Computed values

Co2FP in R-3m, under 6 GPa pressure by DFT (PBEsol) -> volume per atom 9.7 Å^3/atom
rock-salt SbSc in Fm-3m by DFT (PBEsol) -> volume per atom 24.6 Å^3/atom [experiment: volume = 25.14 Å³/atom (diffraction)]
sodium yttrium bromide Na3YBr6 in Fm-3m by DFT (PBEsol) -> volume per atom 33.8 Å^3/atom
GaAlNP in Cm, +1.6% biaxial strain in the (001) plane by r2SCAN meta-GGA -> volume per atom 15.4 Å^3/atom
AuSn in Pm-3m by MACE-MPA-0 (machine-learned potential) -> volume per atom 22.6 Å^3/atom [experiment: AuSn (P63/mmc): volume = 22.35 Å³/atom (diffraction)]
EuFe2PAs in I4mm by DFT (PBE) -> volume per atom 16.1 Å^3/atom
tantalum telluride TaTe4 in P4/mcc by SCAN -> volume per atom 29.7 Å^3/atom [experiment: TaTe4 (P4cc): volume = 28.89 Å³/atom (diffraction)]
aluminum tantalum oxide AlTaO4 in I4_1/a by DFT (PBE) -> volume per atom 9.8 Å^3/atom [experiment: AlTaO4 (C2/m): volume = 11.73 Å³/atom (diffraction)]